DFT results

| Formula | Symmetry | System | experiment | Method | Remark | Result |
|---|---|---|---|---|---|---|
| ordered Sn₀.₂₅Si₀.₇₅O₂ | C2 | - | - | SevenNet-0 (machine-learned potential) | - | Voigt–Reuss–Hill shear modulus 24.57 GPa; isotropic Young's modulus in the Voigt–Reuss–Hill (VRH) scheme 43.52 GPa |
| wurtzite MgTe | - | under 6 GPa pressure | MgTe (β, wurtzite, P63mc) at ambient pressure: band gap = 3.49 eV (direct) | DFT-PBEsol | - | theoretical direct band gap 2.733 eV |
| W5Ge3Si7 | Fmm2 | - | - | PET-MAD-S 1.6 (machine-learned potential) | - | Voigt–Reuss–Hill shear modulus 161.9 GPa; isotropic Young's modulus in the Voigt–Reuss–Hill (VRH) scheme 379.3 GPa |
| ZnSnAs₂ (zinc tin arsenide) | R3m | - | ZnSnAs2 (I-42d): transverse speed of sound = 2.49 km/s, Debye temperature = 266.4 K (calorimetric, extrapolated to 0 K, heat capacity) | DFT-PBEsol | - | speed of sound (shear waves, polycrystal) 2.248 km/s; Debye temperature derived from elastic moduli 255.4 K |
| hcp Mg | - | (0001) biaxial strain, ε = +1% | unstrained Mg (P63/mmc): volume = 23.24 Å³/atom (diffraction) | PET-OMAD-S (machine-learned potential) | - | cell volume per atom 22.7 Å³/atom |
| CuPt-ordered In₀.₅Al₀.₅P | - | - | - | DFT-PBEsol | - | electron effective mass 0.32 m_e |
| Ba2BiPbS6 | C2/m | - | - | DFT-PBEsol | without LO-TO splitting | top zone-centre optical mode 277 cm^-1 |
| ordered Mg₀.₅Cd₀.₅GeO₂ | P4mm | - | - | DFT (LDA) | - | cell volume per atom 13.8 Å³/atom |
| ordered Ta₀.₃₇₅Nb₀.₆₂₅N | Pm | - | - | DFT-PBEsol | - | DOS within ~0.4 eV of E_F 0.198 states/eV per atom |
| NiSb2 | Pnnm | -1.5% biaxial strain in the (010) plane | unstrained NiSb2 (Pnnm): volume = 20.95 Å³/atom (diffraction) | DFT-PBE | - | cell volume per atom 21.1 Å³/atom |
| ZnSiO3 | R32 | - | - | DFT-PBE | - | electron effective mass 0.31 m_e |
| Pb₃Si₃P₈ | Pm | - | - | DFT-PBE | - | cell volume per atom 25.4 Å³/atom |